Computed values

compound  space group  system  theory  remark  result  experimental value
CrMoIr$_8$  P4/m, #83  -  BEEF-vdW  -  mean atomic volume 14.5 Å^3/atom  -
CdCN$_2$  R-3m, #166  +1.2% shear strain between [11-20] and [1-100]  HSE06 hybrid DFT  -  lowest zone-centre optic mode frequency (negative when imaginary) 175.3 1/cm  -
ordered PbSi$_{0.25}$Ge$_{0.75}$  P3m1, #156  -0.75% biaxial strain in the (10-10) plane  SevenNet-0 (machine-learned potential)  without LO-TO splitting  ω$_{max}$(Γ) 287 1/cm  -
ordered Mg$_{0.75}$Cd$_{0.25}$S$_{0.25}$Te$_{0.75}$  R3m, #160  -  HSE06 hybrid DFT  -  formation energy from the elements -1.01 eV per atom  -
half-Heusler YPdSb  -  -2.4% biaxial strain in the (001) plane  DFT-LDA  -  mean atomic volume 22.0 Å^3/atom  -
Rb$_3$AuI$_2$  I4/mmm, #139  -  HSE06 hybrid DFT  -  average electron effective mass 0.58 m_e  -
WGeSi  C2/m  -  DFT (PBEsol)  -  bulk modulus B$_0$ 212 GPa  -
PtNi2Co3  P4/mmm  -  WC  -  magnetic moment 1.13 μB per atom  -
ordered Ti$_2$Ge$_{0.5}$Si$_{0.5}$C  P-6m2, #187  -  vdW-DF-C09  -  electronic DOS in a window of about ±0.2 eV centered on the Fermi energy 0.388 states/eV per atom  -
8H-SiC  -  +1.5% uniaxial strain along [1-100]  r²SCAN+D3(BJ)-ATM  -  E$_{strained}$ − E$_{unstrained}$ 3.547 meV/atom; uniaxial normal stress (compression negative) 7.356 GPa  -
VAu$_4$  C2/m, #12  -  r²SCAN+SOC  -  electronic DOS in a window of about ±0.4 eV centered on the Fermi energy 0.493 states/eV per atom; largest on-site spin moment 2.252 μ_B; maximum absolute m$_{orb}$ over all atomic sites 0.033 μ_B  VAu4 (I4/m): ordered moment 1 μB (for V, pulsed-field magnetization)
ordered Cd$_{0.5}$Zn$_{0.5}$SnSb$_2$  I-4, #82  -  DFT (PBEsol)  -  lowest zone-centre optic mode frequency (negative when imaginary) 36.89 1/cm  -
Cs$_3$AuI$_2$  I4/mmm, #139  on the lattice of Rb3AuI2  HSE06 hybrid DFT  without LO-TO splitting  ω$_{max}$(Γ) 87 1/cm  -
HfIr$_2$Ga  I4/mmm, #139  -0.8% biaxial strain in the (001) plane  HSE06 hybrid DFT  without LO-TO splitting  ω$_{max}$(Γ) 206 1/cm  -
Y$_2$CuGe  Amm2, #38  -  DFT (PBEsol)  without LO-TO splitting  ω$_{max}$(Γ) 205 1/cm  -
CdZn$_5$SSe$_5$  Cm, #8  -  HSE06 hybrid DFT  -  theoretical E$_{gap}$ 2.24 eV  -
CdSc$_2$O$_4$  P-42m, #111  -  r2SCAN meta-GGA  -  direction-averaged hole mass m$_h$ (harmonic mean) 1.920 m_e  -
Lu$_2$CuAu  Fm-3m, #225  on the lattice of Y2CuAu  r2SCAN meta-GGA  without LO-TO splitting  ω$_{max}$(Γ) 107 1/cm  -
HfGeO$_4$  Pmmm, #47  -  r2SCAN meta-GGA  -  average electron effective mass 0.31 m_e  -
Ga$_4$N$_2$PAs  Pmm2, #25  -  DFT (PBEsol)  -  formation energy from the elements -0.19 eV per atom  -
BaCo$_2$Ge$_2$  I4/mmm, #139  on the lattice of CaCo2Ge2  HSE06 hybrid DFT  -  electronic DOS in a window of about ±0.2 eV centered on the Fermi energy 0.281 states/eV per atom  -
WMo$_2$S$_5$Te  Cm, #8  -  HSE06+D3(BJ)  -  theoretical E$_{gap}$ 1.19 eV  -
Ag$_2$ZnGeTe$_4$  I-42m, #121  -  PET-OMat-S (machine-learned potential)  without LO-TO splitting  ω$_{max}$(Γ) 204 1/cm  -
NaBeP  P4/nmm  -  DFT (PBEsol)  -  direction-averaged hole mass m$_h$ (harmonic mean) 0.359 m_e; G$_{VRH}$ 38.40 GPa; E$_{Hill}$ 93.15 GPa; elastic stiffness c11 138.3 GPa; elastic stiffness c12 22.88 GPa  -